Computed values

We ran an optimally tuned hybrid with spin-orbit coupling on KBr2F [P4/mmm] and found that its computed band gap is 4.10 eV.

When BiSI (bismuth sulfoiodide) [F-43m, No. 216] is calculated with HSE06 hybrid DFT, the computed band gap is 2.60 eV. Experiment gives BiSI (Pnma) a band gap of 1.59 eV.

When CsNi(CN)2 [C2/m] is calculated with r2SCAN meta-GGA, the density is 3.23 g/cm³, the energy above competing phases is 276 meV/atom and the cohesive energy is 4.99 eV/atom.

We ran r2SCAN meta-GGA on Ca₂SiS₄ (calcium thiosilicate) [Fd-3m, No. 227] and found that its net moment is 0.00 μB per atom.

We ran r2SCAN+D4 on (N₂H₄)(Se₂Br₂)₂ [P-1, No. 2] and found that its energy of formation is -0.12 eV per atom.

When Cs₂FeF₄ [I4/mmm, No. 139] is calculated with r2SCAN+U, the largest atomic moment is 3.43 μB, the magnetisation is 0.00 T and the lead of parallel spins over the best other order is -22 meV per magnetic atom.

We ran r2SCAN meta-GGA on LaYIr3Pt [R-3m] and found that its shear modulus is 77 GPa and its Young's modulus is 203 GPa.

We ran rev-vdW-DF2 on Bi2TiO5 [I4mm] and found that its density is 6.57 g/cm³ and its energy above competing phases is 164 meV/atom.

We ran DFT (PBE) on BaMgSiO₄ (barium magnesium orthosilicate) [P6₃, No. 173] and found that its net moment is 0.00 μB per atom.

When MgCdSn [F-43m] is calculated with r2SCAN meta-GGA, the volume is 25.2 Å³ per atom.

We ran r2SCAN+rVV10 on RbCuBrCl₂ [I4/mcm, No. 140] and found that its density is 3.95 g/cm³, its energy above competing phases is 5 meV/atom, its cohesive energy is 3.13 eV/atom and its states at Fermi level is 0.15 per eV per atom.

We ran DFT (PBE) on NaLaTi₂O₆ (sodium lanthanum titanate) [Pmma, No. 51] and found that its volume is 11.8 Å³ per atom.